Simulation summary

Q: What does DFT-HSE06 give for hexagonal thallium(III) fluoride (P6_3/m, #176)?
A: The computed band gap is 3.72 eV.

Q: What does HSE06+D3 give for monoclinic TaOI2 (C2/m, #12)?
A: The computed band gap is 1.68 eV.

Q: What does DFT-r2SCAN give for hexagonal hafnium oxide (P-62m, #189)?
A: The computed band gap is 2.71 eV.
Experimentally, HfO2 (monoclinic, P21/c) has a band gap of 6.0 eV (approximate).

Task: estimate the DFT-HSE06 result for cubic GeCF8 (F-43m, #216).
Answer: computed band gap 8.52 eV

Q: What does an optimally tuned hybrid give for orthorhombic (NH4)2B4O7 (Fdd2, #43)?
A: The computed band gap is 8.42 eV.

Q: What does DFT-r2SCAN give for hexagonal CeThNi4Al2 (P-6m2, #187)?
A: The computed band gap is 0.00 eV.

Q: What does HSE06+D3 give for orthorhombic RbAuCO3 (Pmma, #51)?
A: The computed band gap is 1.97 eV.

Task: estimate the DFT-HSE06 result for cubic LaPdBi (F-43m, #216).
Answer: computed band gap 0.47 eV
Experiment gives it a band gap of 0.05 eV (polycrystal, Arrhenius slope of high-temperature resistivity).

Task: estimate the DFT-r2SCAN result for tetragonal Cs2LiYSb2 (P4_2/nmc, #137).
Answer: computed band gap 1.77 eV

Q: What does DFT-HSE06 give for orthorhombic LaCrS3 (Pnma, #62)?
A: The computed band gap is 1.28 eV.

Q: What does DFT-HSE06 give for RbTlF4 (P4/mmm)?
A: The computed band gap is 3.91 eV.

Task: estimate the vdW-DF-cx result for hexagonal NaSnN (P6_3mc, #186).
Answer: computed band gap 1.11 eV

Task: estimate the DFT-HSE06 result for trigonal SnP7 (P-3, #147).
Answer: computed band gap 2.27 eV

Q: What does DFT-HSE06 give for cubic perovskite cesium strontium fluoride?
A: The computed band gap is 8.39 eV.

Q: What does DFT-HSE06 give for orthorhombic BaHgSe2 (Pmc2_1, #26)?
A: The computed band gap is 1.60 eV.
As measured, it has a band gap of 1.56 eV (optical diffuse reflectance spectroscopy).

Task: estimate the DFT-HSE06 result for YCuTeS (P21/c).
Answer: computed band gap 1.14 eV

Q: What does DFT-HSE06 give for hexagonal Cs3PtI (P-6m2, #187)?
A: The computed band gap is 2.75 eV.

Task: estimate the DFT-HSE06 result for rhombohedral cesium tin chloride (R3c, #161).
Answer: computed band gap 3.43 eV
When CsSnCl3 (cubic perovskite, Pm-3m) is measured, the band gap is 2.83 eV (powder, 300 K, UV-visible diffuse reflectance).

Task: estimate the DD-RSH-CAM with spin-orbit coupling result for Sr2SeS (R-3m).
Answer: computed band gap 3.77 eV

Task: estimate the DFT-HSE06 result for hexagonal Al2SiCN2 (P6_3mc, #186).
Answer: computed band gap 4.50 eV

Task: estimate the DFT-r2SCAN result for orthorhombic Rb13O7 (Imm2, #44).
Answer: computed band gap 0.00 eV

Q: What does DFT-HSE06 give for monoclinic RbBiClF6 (Cm, #8)?
A: The computed band gap is 2.92 eV.

Q: What does DD-RSH-CAM with spin-orbit coupling give for hexagonal KCdP (P-6m2, #187)?
A: The computed band gap is 1.04 eV.

Q: What does DFT-r2SCAN give for hexagonal CmPdAl (P-62m, #189)?
A: The computed band gap is 0.00 eV.

Q: What does DFT-r2SCAN give for tetragonal Y(BF4)F2 (I-4, #82)?
A: The computed band gap is 8.54 eV.

Q: What does DFT-HSE06 give for ZnSn(BO3)2 (R-3)?
A: The computed band gap is 5.17 eV.

Q: What does r2SCAN+U give for rhombohedral KNi2O4 (R-3m, #166)?
A: The computed band gap is 0.37 eV.

Task: estimate the r2SCAN+rVV10 result for tetragonal NaTlBr2 (I4_1/amd, #141).
Answer: computed band gap 3.02 eV

Q: What does DFT-r2SCAN give for Fe3O4 (Cmcm)?
A: The computed band gap is 0.00 eV.

Task: estimate the DFT-HSE06 result for orthorhombic lanthanum yttrium sulfide (Cmc2_1, #36).
Answer: computed band gap 1.61 eV
Measurements on LaYS3 (P21/m) find a band gap of 2.0 eV (at an unstated temperature).

Task: estimate the DD-r2SCANH with spin-orbit coupling result for cubic Cs3ScCl6 (Fm-3m, #225).
Answer: computed band gap 8.05 eV

Task: estimate the HSEsol result for triclinic Tl3InCl6 (P-1, #2).
Answer: computed band gap 3.99 eV